Simulation summary

LaCu₄In [Cmmm, orthorhombic] | PET-OMAD-S (machine-learned potential) | bulk modulus K 92 GPa
Mn₂FeSn [F4̄3m, cubic] | TM | formation energy 0.07 eV atom⁻¹
Hg4Cu4As3P [I4mm] | HISS | calculated band-gap energy 0.00 eV
Sn₇S₂Se₂Te₃ [C2/m, monoclinic] | PET-OMAD-S (machine-learned potential) | bulk modulus K 47 GPa
Bi₂CrAlO₆ [R3, rhombohedral] | BLYP | magnetic moment 0.30 μ_B/atom
CaPbCl2I2 [P-1] | LDA (remark: doubtful: it includes the strain energy of another functional's geometry) | formation energy -1.69 eV atom⁻¹
Al₄N₃P [Pm, monoclinic] | PBEsol | longitudinal acoustic velocity (polycrystalline average) 9.320 km s⁻¹ | polycrystalline transverse sound velocity 5.194 km s⁻¹ | Debye temperature derived from elastic moduli 742.1 K
LaI₃ [Cmcm, orthorhombic] | HSE06+D3(BJ) | calculated band-gap energy 2.42 eV; vs experimental value: band gap = 3.3 eV
InGaAl₂AsPSb₂ [P1, triclinic] | r2SCAN | cell volume per atom 26.6 Å3/atom
ScGeIO₆ [P312, trigonal] | HISS | cell volume per atom 13.0 Å3/atom
In₂Al₃P₄Sb [R3m, rhombohedral], +2% (112̄0) biaxial strain, out-of-plane dimension fixed | PET-OMat-S (machine-learned potential) (remark: without LO-TO splitting) | highest optical phonon frequency at Γ 405 cm⁻¹
K₃H₂Cl [P3̄m1, trigonal] | PBEsol | lowest q = 0 optical phonon frequency ν_opt (minus sign if imaginary) 65.78 cm⁻¹ | average electronic part of the relative permittivity 2.664 | mean long-wavelength refractive index 1.632 | linear birefringence (e-ray index minus o-ray index) -0.002
Cu₃RhAl₄ [Im3̄m, cubic] | r2SCAN | D(E) averaged from about 0.4 eV below to about 0.4 eV above E_F 0.216 states/eV per atom | largest normal-mode wavenumber at the simulation cell's Brillouin-zone center 343.1 cm⁻¹
CaPd₂Sn [R3̄m, rhombohedral], uniaxial strain ε = +3% along [11̄00] | PBEsol | cell volume per atom 20.5 Å3/atom
PtS [P4₂/mmc, tetragonal], strained +0.75% in shear between [001] and [100] | PBEsol | E(ε) − E(0) 0.087 meV/atom | σ_shear 0.210 GPa
CuRh₂Al [Fm3̄m, cubic] | r²SCAN+SOC | D(E) averaged from about 0.2 eV below to about 0.2 eV above E_F 0.895 states/eV per atom